According to DFT (r2SCAN), NaPbVO4 (space group P-1) (no spin) has a shear elastic modulus of 12 GPa and an E of 31 GPa. At the DFT (r2SCAN) level, Pt2Sn3Bi3 (space group No. 148) shows a shear elastic modulus of 27 GPa and an E of 73 GPa. According to DFT (PBE), CrTiS2 (space group P-3m1) has a shear elastic modulus of 71 GPa and an E of 167 GPa. In the lab, MoN (P63mc) shows a shear modulus of 190 GPa (ultrasonic sound velocities). At the DFT (r2SCAN) level, molybdenum mononitride (space group No. 166) shows a shear elastic modulus of 181.1 GPa and an E of 466 GPa.